DFT results

DFT-r2SCAN run on MgGa4Al (P-6m2) finished: ε″ (interband, 3 eV) = 15, ε″ (interband, 5 eV) = 2.6
r2SCAN+U run on SrCo(CO3)2 (P-1) finished: ∂Eg/∂p = -2.2 meV/GPa, calculated V(dE_g/dV) = 0.19 eV, calculated dE_g^dir/d ln V = -0.10 eV, d ln M/d ln V = 0.01, inverse volume compressibility = 88.7 GPa
DFT-r2SCAN run on Sc4Pt3Ag (R-3m) finished: R at λ = 450 nm = 21 %, R at λ = 550 nm = 42 %, R at λ = 633 nm = 58 %, R at λ = 650 nm = 60 %
DFT-r2SCAN run on Sr2Ru2Ge2C (C2/m) finished: interband ε2 averaged over 800–2500 nm = 16
DFT-r2SCAN run on YMgPdGa (F-43m) finished: G = 24.9 GPa, Young's modulus = 67.8 GPa, Poisson ratio = 0.36, calculated density = 6.16 g cm⁻³, inverse volume compressibility = 81.9 GPa, Ranganathan–Ostoja-Starzewski anisotropy index = 0.32
DFT-r2SCAN run on AgHf4N3 (R-3m) finished: PDOS(EF) of silver 4d orbitals per eV per atom of Ag = 0.044, PDOS(EF) of hafnium 5d orbitals per eV per atom of Hf = 0.33, PDOS(EF) of nitrogen 2p orbitals per eV per atom of N = 0.050
DFT-HSE06 run on Ru7IrO16 (Immm) finished: electron effective mass m* = 0.59 mₑ
r2SCAN+U run on CrVO4-type titanium(III) phosphate finished: G = 66.4 GPa, Young's modulus = 165 GPa, Poisson ratio = 0.24, calculated density = 3.50 g cm⁻³, inverse volume compressibility = 95.5 GPa, Ranganathan–Ostoja-Starzewski anisotropy index = 0.95; vs experiment: bulk modulus 72 GPa (single crystal, room-temperature X-ray diffraction under pressure)
r2SCAN+U+rVV10 run on TlMn2Br6 (P-31m) finished: in-plane (ab) hole effective mass = 1.1 mₑ
DFT-r2SCAN run on ScZrFe (C2/m) finished: Néel temperature = 572 K, TMF = 1190 K, Curie–Weiss temperature = 955 K, spin-wave bandwidth = 863 meV, maximum spin-wave velocity = 51 km s⁻¹, min. magnon speed = 31 km s⁻¹
DFT-r2SCAN run on Pt7InP2 (I4/mmm) (remark: metallic, and in good metals electrons carry most of the heat) finished: B/G = 4.01, longitudinal sound velocity vL = 4.24 km s⁻¹, shear wave velocity = 1.83 km s⁻¹, mean acoustic wave velocity = 2.07 km s⁻¹, θ_Debye = 246 K, minimum lattice thermal conductivity κ_min = 0.70 W/mK
DFT-r2SCAN run on Ca2MgSn8 (P4/mmm) finished: PDOS(EF) of calcium 3d orbitals per eV per atom of Ca = 0.29, PDOS(EF) of tin 5s orbitals per eV per atom of Sn = 0.068, PDOS(EF) of tin 5p orbitals per eV per atom of Sn = 0.40
DFT-r2SCAN run on Mg3Pd2In2 (R-3m) finished: cell volume per atom = 19.2 Å3/atom
r2SCAN+rVV10 run on Y4PtTeSe2 (P2/m) finished: ε″ (interband, 3 eV) = 4.9, ε″ (interband, 5 eV) = 8.8
DFT-r2SCAN run on Y2MgRh4Ge3 (P-4m2) finished: ratio of absorption cross-section to particle volume for a small sphere suspended in water at wavelengths of 400 to 700 nm = 19 μm²/μm³, ratio of absorption cross-section to particle volume for a small sphere suspended in water at wavelengths of 700 to 1350 nm = 6.0 μm²/μm³
DFT-r2SCAN run on ZrTi6Bi6 (P6/mmm) finished: minimum Ti–Ti interatomic distance = 2.90 Å, shortest Ti–Bi bond length = 2.93 Å, shortest Zr–Bi bond length = 3.00 Å
DFT-r2SCAN run on Sc7Al3 (Immm) finished: G = 43.8 GPa, Young's modulus = 109 GPa, Poisson ratio = 0.24, calculated density = 3.04 g cm⁻³, inverse volume compressibility = 70.0 GPa, Ranganathan–Ostoja-Starzewski anisotropy index = 0.64
r2SCAN+U+rVV10 run on MnGe5Cl12 (C2/m) finished: m*e (∥ layers) = 0.40 mₑ, m*_DOS (electrons) = 1.1 mₑ, effective density of states for electrons at T = 300 K = 3.1e+19 cm^-3, energy separation to the next conduction band of the same spin = 0.33 eV, ΔE from CBM to opposite-spin CBM = 0.00 eV, effective mass of holes = 2.5 mₑ
r2SCAN+rVV10 run on Rb3PaU2As6 (C2/m) finished: ΔHf = -0.87 eV atom⁻¹
DFT-r2SCAN run on Nb14WGe (Cmmm) finished: ratio of absorption cross-section to particle volume for a small sphere suspended in water at wavelengths of 400 to 700 nm = 12 μm²/μm³, ratio of absorption cross-section to particle volume for a small sphere suspended in water at wavelengths of 700 to 1350 nm = 3.7 μm²/μm³
DFT-r2SCAN run on Y3Cu2B2N3 (I4/mmm) finished: ε″ (interband, 0.5 eV) = 22, ε″ (interband, 0.75 eV) = 7.6, ε″ (interband, 1 eV) = 4.4, ε″ (interband, 1.25 eV) = 3.7, ε″ (interband, 1.5 eV) = 3.1, ε″ (interband, 2 eV) = 3.3
DFT-r2SCAN run on La2YHfP4 (P2/m) finished: shortest Hf–P bond length = 2.71 Å, shortest Y–P bond length = 2.82 Å, shortest La–P bond length = 2.93 Å
DFT-r2SCAN run on Ba5Pd2 (C2/c) finished: cell volume per atom = 43.0 Å3/atom
DFT-r2SCAN run on NbRh2Ir (P4/mmm) finished: bare conduction-electron plasma energy Ep = 5.71 eV, lowest principal unscreened plasma frequency = 5.64 eV, lowest-energy plasmon = 9.71 eV, solar absorptance at zero transmittance = 36 %, daylight transmittance of a 10 nm film = 8 %, hyperbolic spectral bandwidth Δ(ħω) = 0.00 eV